Compound, Space group, Case, Method, Remark, Result, observed
Co3Al2, R-3m, -, MACE-MPA-0 (machine-learned potential), -, second-order elastic constant C44 28.39 GPa; polycrystalline Poisson's ratio ν (Hill average) 0.359; polycrystalline longitudinal sound velocity 5.528 km s⁻¹; polycrystalline shear wave velocity 2.591 km s⁻¹; Debye temperature (elastic) 372.1 K, -
W3MoC4, P-6m2, -, WC, -, density of electronic states g(E) within roughly 0.2 eV on either side of the Fermi level 0.168 states/eV per atom, -
LaScCu2O2Te2, P4mm, -, optPBE-vdW, -, minimum optical phonon frequency ω_min at the Γ point (imaginary modes negative) 37.31 1/cm, -
BiSI, C2/m, -, r2SCAN+D4, doubtful: it includes the strain energy of another functional's geometry, formation energy -0.62 eV atom⁻¹, "BiSI (Pnma): formation enthalpy = -120 kJ/mol (at 298 K, by electromotive force measurements)"
rock-salt YN, Fm-3m, +3.6% shear strain between [001] and [110], HSE06, -, minimum optical phonon frequency ω_min at the Γ point (imaginary modes negative) 195.8 1/cm, -
MgZrCo, Cmcm, at 9 gigapascals, r2SCAN+rVV10, -, volume per atom 16.6 Å3/atom, -
Pd5Pt, P4/mmm, -, r2SCAN, -, volume per atom 15.0 Å3/atom, -
Ag2Al2STe2Se, C2, -, r2SCAN, -, formation energy -0.61 eV atom⁻¹, -
LiCuInAlTe4, I-4, "uniaxially strained by +3% along [110], zero transverse strain", PBEsol, without LO-TO splitting, ω_max(Γ) 341 1/cm, -
MgHg3O4, P-43m, -, GAM, -, volume per atom 17.3 Å3/atom, -
FeGe2, P42/mnm, -, PBEsol, without LO-TO splitting, ω_max(Γ) 358 1/cm, -
Ga2AlBAs4, P3m1, -, r2SCAN, doubtful: the gap is so narrow that the bands may be inverted, conduction-band effective mass 0.09 mₑ, -
NaCaP, F-43m, -, HSE06, -, conduction-band effective mass 0.59 mₑ, -
In7P5As2, R3m, -, r2SCAN, -, volume per atom 26.5 Å3/atom, -
InCuSnS3, P21/m, -, SevenNet-l3i5 (machine-learned potential), -, volume per atom 21.2 Å3/atom, -
MgGeO3, R32, -, PBEsol, -, low-frequency dielectric constant 11.6, "MgGeO3 (Pbca): static permittivity = 6.8 (polycrystal, microwave dielectric measurement)"
SrHfCoAs2, I-4m2, -, HSE06, without LO-TO splitting, ω_max(Γ) 234 1/cm, -
CdLaLuSiO6, R3, -, optB86b-vdW, -, volume per atom 12.0 Å3/atom, -
WTiSiGe, Pmm2, -, PBEsol, -, ρ(300 K) 27.1 μΩ cm, -
CdZn5S4Se2, P3m1, at 2 GPa, r2SCAN, -, calculated minimum direct band gap 2.003 eV, -
LuNiZn4, P-6m2, -, MACE-MPA-0 (machine-learned potential), -, minimum optical phonon frequency ω_min at the Γ point (imaginary modes negative) 55.30 1/cm, -
MgIn2O4, Cmcm, -, r2SCANh, -, calculated minimum direct band gap 3.006 eV, -
Ag2HgGeS3Te, Cm, +3% (001) biaxial strain, r2SCAN0, -, volume per atom 25.3 Å3/atom, -
SrAuSn2Si, I4mm, -, rev-vdW-DF2, -, formation energy -0.33 eV atom⁻¹, -
Hf2GaSb3, P-4m2, at 3 gigapascals, optB88-vdW, -, volume per atom 21.9 Å3/atom, -
MgCd7SSe7, P3m1, -, r2SCAN+rVV10, -, volume per atom 27.7 Å3/atom, -
1T-NbTe2, P-3m1, -, r2SCAN+D3(BJ), -, cell length a 3.686 Å; cell length c 6.867 Å; ρ 7.154 g/cm3; average nearest-neighbour interatomic distance 2.796 Å; average nearest-neighbor distance around Te (CN = 3) 2.796 Å, NbTe2 (C2/m): density = 7.62 g/cm³; NbTe2 (P-3m1): a = 3.66 Å (nanostructure)
AlBP2, P-4m2, using the AlBAs2 cell parameters, r2SCAN0, -, calculated band gap E_g 2.44 eV, -
CsLiMgO2, C2/m, -, PBE0, -, calculated band gap E_g 5.79 eV, -
AgInSn2, P4/mmm, under +6.75% shear between [100] and [001], PET-OMat-S (machine-learned potential), -, elastic strain energy 7.004 meV/atom; tangential stress 1.184 GPa, -
RuPd5, P-62m, under uniaxial strain of -1.5% in the [11-20] direction, LDA, "doubtful: the average over energy may be far from the value at the Fermi level itself, and can even change the other way", density of electronic states g(E) within roughly 0.2 eV on either side of the Fermi level 1.916 states/eV per atom, -
Pb2ZnS3, Immm, -, PBEsol, -, calculated band gap E_g 0.00 eV, -